1. Sr2AlO3H (space group I4mm): r²SCAN+D3(BJ) theoretical E_gap 4.3 eV
2. Sr4SeS3 (space group #65): HISS+SOC theoretical E_gap 3.6 eV
3. Sr3NbSn2O9 (space group #164): r²SCAN crystal density 6.065 g/cc, average nearest-neighbour interatomic distance 2.193 Å, a-axis length 5.758 Å, lattice constant c 7.030 Å, average distance from the Sr site to its 12 nearest neighbors 2.876 Å
4. L12 PtCu3: LDA ΔEf -0.1 eV atom⁻¹; vs experiment: formation enthalpy -43.2 kJ/mol, or -0.112 eV per atom